Crystal, Space group, Case, Functional, Remark, Maximum zone-center phonon frequency (no LO-TO splitting) [cm^-1], observed
tetragonal Ba2MgS2Br2, "I4/mmm, tetragonal", -, r²SCAN, without LO-TO splitting, 365, -
cubic TiNbVW, "F-43m, cubic", -0.75% biaxial strain in the (001) plane, r²SCAN, without LO-TO splitting, 241, -
rhombohedral Hf2ZrCN, "R3m, rhombohedral", -, PET-MAD-S 1.6 (machine-learned potential), without LO-TO splitting, 565, -
tetragonal Sr4CdO5, "I4/mmm, tetragonal", -, r²SCAN, without LO-TO splitting, 524, -
rhombohedral Ba2FeLi, "R3m, rhombohedral", -, r²SCAN, "not the ground state; doubtful: the run may have ended in a false, metastable or unconverged electronic or spin state; without LO-TO splitting", 258, -
CoGaGe, F-43m, -, GGA-PBEsol, without LO-TO splitting, 227, -
cubic NbNiSn, "F-43m, cubic", at 3 GPa, HSE12s, without LO-TO splitting, 233, -
rhombohedral KCoSe2, "R3m, rhombohedral", -, GGA-PBEsol, without LO-TO splitting, 268, -
tetragonal VPd2Pt, "P4/mmm, tetragonal", -0.8% biaxial strain in the (100) plane, GGA-PBEsol, without LO-TO splitting, 226, -
cubic barium disilicide, -, -1% biaxial strain in the (111) plane, MACE-MPA-0 (machine-learned potential), without LO-TO splitting, 319, "BaSi2 (orthorhombic, Pnma): highest zone-centre phonon = 486 cm⁻¹ (film, Raman microscopy)"
MgCd4S5, R3m, -1.2% biaxial strain in the (11-20) plane, GGA-PBEsol, without LO-TO splitting, 370, -
orthorhombic Hf2Mo, "Cmcm, orthorhombic", -, MACE-MPA-0 (machine-learned potential), without LO-TO splitting, 149, -
MoP, P-6m2, +3.6% shear strain between [11-20] and [0001], DFT-LDA, without LO-TO splitting, 447, "unstrained MoP (P-6m2): highest zone-centre phonon = 409 cm⁻¹ (single crystal, Raman at room temperature)"
cubic NiSi2 (nickel disilicide), "Fm-3m, cubic", +2% uniaxial strain along [110], HSE, without LO-TO splitting, 357, -
cubic Cs2NaCdF6, "Fm-3m, cubic", "+3.6% biaxial strain in the (001) plane, other dimensions held", HSE, without LO-TO splitting, 437, -
monoclinic Ga2S2Te, "Cc, monoclinic", -1.5% uniaxial strain along [100], HSE, without LO-TO splitting, 394, -